First-principles data

1. ZnAl2O4 spinel [Fd-3m]: MACE-MPA-0 (machine-learned potential) average volume per atom 9.8 A^3/atom; vs observed: volume = 9.44 Å³/atom (diffraction)
2. Mg2Ga3AlO8 [Cm, No. 8], fluorine on the oxygen site (site 6 of 6), x_F = 6.25%: r²SCAN0 (remark: doubtful) total spin magnetic moment of the cell 0.000 Bohr magnetons, maximum spin magnetic moment on a single atom 0.000 Bohr magnetons
3. rutile RuO2, tin on the ruthenium site, 1 out of 8: SevenNet-0 (machine-learned potential) ΔE_sub -1.25 eV
4. AlGaZnO4 [Imma, No. 74], lithium on the zinc site, 1 out of 4: GGA-PBEsol total spin magnetic moment of the cell 0.981 Bohr magnetons, maximum spin magnetic moment on a single atom 0.102 Bohr magnetons
5. Mg3Zn2O5(001) surface [Immm, No. 71], 15.1 Å thick film: r²SCAN ionization potential 5.94 eV
6. HfZrNbN3 [Imm2]: PET-MAD-S 1.6 (machine-learned potential) minimum optical phonon frequency ω_min at the Γ point (imaginary modes negative) 40.48 cm-1
7. Zn2Cd2S2SeTe [Pm, No. 6]: r²SCAN average volume per atom 25.4 A^3/atom
8. SiGe [Iba2, No. 45]: Tersoff (force field) average volume per atom 19.6 A^3/atom
9. B1 MgO(110) surface, 18.0 Å thick film: GGA-PBEsol (remark: doubtful: it includes the strain energy of another functional's geometry) E_surf 2.29 J m⁻²; vs observed: MgO (Fm-3m): mean surface energy = 1.04 J/m² (total surface energy, extrapolated to 0 K, heat of solution)
10. Mo2S3Se [Pmn21, No. 31], iron on the molybdenum site (next to 6 S), x_Fe = 25%: GGA-PBEsol (remark: doubtful: the moment doesn't fit the electron count, so bands are partly filled on this k-mesh) total spin magnetic moment of the cell 0.758 Bohr magnetons, maximum spin magnetic moment on a single atom 0.717 Bohr magnetons
11. LiFeAs [P4/nmm], (100) surface, 5.7 Å film: revPBE WF 3.68 eV
12. NbW2MoS8 [P3m1, No. 156]: GFN1-xTB (tight binding) density of states within about 0.4 eV of the Fermi energy 0.252 states/eV per atom
13. ScCu2AlO4(11-20) surface [P-3m1, No. 164], 7.5 Å thick film: LDA E_vac − E_CBM 2.78 eV
14. HfZrO4 [P21/m], (001) surface, 21.4 Å film: HSE06@PBE (remark: doubtful: the cells may differ in a second way, such as a distortion that only some of them made, so their differences needn't come from the stated change) calculated smallest direct gap 5.560 eV
15. HfSn2S5Se [Cm, No. 8], 2D sheet, 1 layer thick: PBE+D3(BJ) energy of cleavage 0.33 J m⁻²
16. Cu2O [Pn-3m], (111) surface, 12.5 Å film: GGA-PBE ⟨d_NN⟩ 1.869 Å, height difference between the highest and lowest nuclei in the film 11.35 Å, closest atom–atom distance 1.845 Å
17. YLuSi2O7 [C2, No. 5]: GGA-PBEsol density 5.130 g/cm^3, ⟨d_NN⟩ 1.740 Å, lattice parameter a 6.798 Å, unit cell dimension b 8.884 Å, c lattice constant 4.732 Å, angle between the a and c axes of the conventional cell 101.9 °
18. ScVMnCo(110) surface [P4mm, No. 99], 4.1 Å thick film: AM05 (remark: doubtful) density of states within about 0.2 eV of the Fermi energy 1.015 states/eV per atom
19. NaLaO2(110) surface [I41/amd, No. 141], 5.1 Å thick film: PBE+rVV10L (remark: doubtful: it includes the strain energy of another functional's geometry) E_surf 1.37 J m⁻²
20. Mo4Se3Te5 [Cm, No. 8], neutral molybdenum vacancy defect (site 4 of 4), 24-atom supercell, referenced to the pure elements: rVV10 E_f 3.48 eV
21. MnVSi2 [P21, No. 4]: GGA-PBEsol total magnetic moment per atom 0.18 μB/atom
22. LaC2, film, in (110) orientation,, ~14 Å thick, outermost La replaced by Ce: r²SCAN density of states within about 0.2 eV of the Fermi energy 0.372 states/eV per atom, DOS spin polarization near E_F 14.60 %, maximum spin magnetic moment on a single atom 0.960 Bohr magnetons
23. Ge2STe [Pm, No. 6], neutral germanium interstitial, 32-atom supercell, referenced to the pure elements: LDA E_f 1.04 eV
24. CuPt-ordered InGaAs2, sulfur on the arsenic site (next to 1 Ga and 3 In), 1 out of 14: GGA-PBEsol (remark: doubtful) ΔE_sub -0.59 eV
25. Te11Se [C2, No. 5]: PBE+D3(BJ) (remark: doubtful) modulus of rigidity (Hill average) 17.58 GPa, Hill Young's modulus E_H 44.96 GPa, Poisson's ratio (Voigt–Reuss–Hill average) 0.279, polycrystalline longitudinal elastic wave velocity v_l 2.966 km s⁻¹, transverse acoustic velocity v_T in polycrystalline form 1.643 km s⁻¹, Debye temperature from elastic constants 172.5 K
26. orthorhombic SnS [Pnma, No. 62], lead on the tin site, 1 out of 16: WC calculated widest gap in the density of states around E_F 0.871 eV, calculated energy gap between occupied and unoccupied states 0.871 eV; vs observed: undoped SnS (orthorhombic, Pnma): band gap = 1.1 eV (approximate)
27. InN, film, in (110) orientation,, approximately 11 Å thick: MS2 calculated smallest direct gap 0.510 eV
28. RbK2AuO [P4/mmm]: LAK m_e* 0.38 m_e
29. wurtzite AlSb(11-20) surface [P63mc, No. 186], 6.6 Å thick film: PBE+D3(BJ) calculated smallest direct gap 0.903 eV; vs observed: bulk AlSb (zincblende, F-43m): smallest direct gap = 2.22 eV (298 K, electroreflectance)
30. GeSb2Te4 [R-3m], neutral Te-on-Sb antisite, 28-atom cell: GGA-PBEsol density of states within about 0.4 eV of the Fermi energy 0.467 states/eV per atom
31. VTaC2(11-20) surface [R-3m, No. 166], 7.7 Å thick film: GGA-PBEsol WF 4.15 eV
32. ScInAl2O6 [R3, No. 146], tungsten on the scandium site, 1 out of 4: GGA-PBE ΔE_sub 7.14 eV